Calculated properties

When Nb2O5 (orthorhombic T-phase, Pbam) at ambient pressure is measured, the band gap is 3.42 eV (powder, UV-vis spectroscopy).
Task: estimate the HSE06@PBE result for Nb<sub>2</sub>O<sub>5</sub> in Pbam (at 10 GPa).
Answer: theoretical smallest direct gap 3.695 eV

In experiments on YNbO4 (C2/c), the optical gap is 4.4 eV (at an unstated temperature, from Tauc plots of transmittance, on a single crystal).
Task: estimate the HSE06@PBE result for YNbO<sub>4</sub> in P-4m2.
Answer: theoretical smallest direct gap 4.130 eV